First-principles data

| compound | space group | case | method | remark | result | measured |
|---|---|---|---|---|---|---|
| HfTi3O8 | C2/m | -1% biaxial strain in the (100) plane | GFN1-xTB (tight binding) | - | atomic volume 9.6 Å^3/atom | - |
| In₄N₂PSb | Cm | (001)-plane biaxial strain: +1% | DFT (PBEsol) | - | electronic density of states near the Fermi level (within about 0.2 eV) 0.228 states/eV per atom; strain energy per atom 1.014 meV atom⁻¹; average of the two in-plane principal stresses (tension taken as positive) 0.845 GPa | - |
| simple cubic bismuth | Pm3̄m | - | PBE+D4 | doubtful | electronic density of states near the Fermi level (within about 0.4 eV) 0.600 states/eV per atom; relative total energy (Cmce phase taken as zero) 16.83 meV atom⁻¹ | - |
| Ag₅CuSn₂ | Pmm2 | uniaxially strained by +1.5% along [100], zero transverse strain | DFT (PBEsol) | - | average nearest-neighbor distance 2.867 Å; shortest Ag–neighbor distance in the first coordination shell 2.837 Å; maximum distance from Ag to its first-shell neighbors 3.008 Å | - |
| Na2MoO4 | Fd-3m | +1% uniaxial strain along [001], other dimensions held | LAK | doubtful | effective mass of electrons 4.80 m0 | - |
| ordered Sn₀.₅Si₀.₅O₂ | P6₃ | - | r2SCANh | - | theoretical minimum vertical band gap 4.520 eV | - |
| K₂NaGaP₂ | Ibam | under uniaxial strain of +1.5% in the [010] direction | DFT (PBE) | doubtful | hole effective mass (harmonic mean over directions) 0.513 m0 | - |
| LaAg₂ | P6/mmm | - | DFT (PBEsol) | - | atomic volume 23.4 Å^3/atom | - |
| ordered Sn₀.₁₂₅Si₀.₃₇₅Ge₀.₅ | P4̄m2 | under uniaxial strain of -0.8% in the [001] direction | GFN1-xTB (tight binding) | doubtful: the gap is so narrow that the bands may be inverted | hole effective mass (harmonic mean over directions) 0.130 m0 | - |
| ordered AlP₀.₇₅As₀.₂₅ | I4̄2m | under biaxial strain of +1% in the (001) plane, other dimensions fixed | DFT (PBEsol) | - | softest optical mode frequency at q = 0 (negative if unstable) 123.3 1/cm; average high-frequency dielectric constant 8.670; mean long-wavelength refractive index 2.945 | - |
| WMoS₂Se₂ | Pm | - | PBE+D3(BJ) | - | shortest W–neighbor distance in the first coordination shell 2.400 Å; maximum distance from W to its first-shell neighbors 2.534 Å | - |
| trigonal Te | P3221 | - | r2SCAN+D4 | - | atomic volume 34.6 Å^3/atom | volume = 33.94 Å³/atom (diffraction) |
| PbBr₂ (lead bromide) | Cmce | (001)-plane biaxial strain: +3% | PBE0@PBE | - | theoretical E_g 3.96 eV | unstrained PbBr2 (Pnma): optical gap = 3.97 eV (8 K, polarized reflectance) |
| BAlNP | R3m | (0001)-plane biaxial strain: +1% | DFT (PBEsol) | without LO-TO splitting | top zone-centre optical mode 851 1/cm | - |
| CoNi₄Si₁₀ | I4/m | at 5 GPa | r2SCAN meta-GGA | - | volumetric change -2.660 % | - |
| WSi₂ (tungsten disilicide) | Fm3̄m | - | DFT-LDA | - | atomic volume 16.4 Å^3/atom | WSi2 (I4/mmm): volume = 13.48 Å³/atom (diffraction) |
| TiSSe | - | sheet, on the lattice of HfSSe | HSE06 hybrid DFT | doubtful | VBM depth below vacuum 5.89 eV | - |
| CsSnClI₂ | P4/mmm | at 4 GPa | PBEsol+D3(BJ) | - | theoretical E_g 0.00 eV | - |
| Rb2SbNbO6 | Fm-3m | - | DFT (PBEsol) | - | atomic volume 13.0 Å^3/atom | - |
| NbW₃CN₃ | P3m1 | - | DFT (PBEsol) | - | cell parameter a 2.891 Å; cell parameter along the c axis 11.41 Å; volumetric mass density 14.05 g/cm^3; average nearest-neighbor distance 2.177 Å | - |
| WTi₂NbS₈ | P6̄m2 | - | PBE+D3(BJ) | - | ΔE_f -1.16 eV per atom | - |
| KAgV₃O₇ | Fmmm | - | PBE+U | - | atomic volume 12.5 Å^3/atom | - |
| Fe₅SiC₂ | Fmm2 | - | DFT (PBE) | - | atomic volume 9.3 Å^3/atom | - |
| Ba₂ZrSnO₆ | P4/mmm | - | DFT (PBE) | - | cell parameter a 4.224 Å; cell parameter along the c axis 8.377 Å; volumetric mass density 6.452 g/cm^3; average nearest-neighbor distance 2.270 Å | - |
| CrFeAlSb | P2₁ | - | DFT (PBE) | - | atomic volume 15.4 Å^3/atom | - |
| KAuO₂ (potassium aurate) | Cmcm | under uniaxial strain of +2% in the [001] direction | DFT (PBE) | - | tension-positive uniaxial stress 3.158 GPa | - |
| InGa₂P₃ | P3m1 | with the lattice vectors of InGa₂As₃ | DFT (PBE) | - | bulk modulus K 34 GPa | - |
| tetragonal barium titanate | - | (001)-plane biaxial strain: +1.5% | GW (G0W0@PBEsol) | - | theoretical E_g 3.30 eV | unstrained BaTiO3 (P4mm): band gap = 3.2 eV |
| 1T-hafnium diselenide | - | under biaxial strain of +3% in the (0001) plane, other dimensions fixed | CHGNet 0.3.0+D3(BJ) (machine-learned potential) | - | strain energy per atom 9.985 meV atom⁻¹; average of the two in-plane principal stresses (tension taken as positive) 1.984 GPa | - |
| GeSb2Se4 | - | sheet | DFT (PBE) | - | mean 2D Young's modulus 77.09 N/m | - |
| Sc₅Al₂P₇ | C2/m | - | r2SCAN meta-GGA | - | volumetric mass density 3.231 g/cm^3; average nearest-neighbor distance 2.564 Å; cell parameter a 11.79 Å; lattice parameter b 5.274 Å; cell parameter along the c axis 8.258 Å; conventional unit-cell parameter β 97.44 deg | - |
| HfW₃S₄O₄ | Cmmm | (001)-plane biaxial strain: +0.75% | DFT (PBE) | - | theoretical E_g 0.00 eV | - |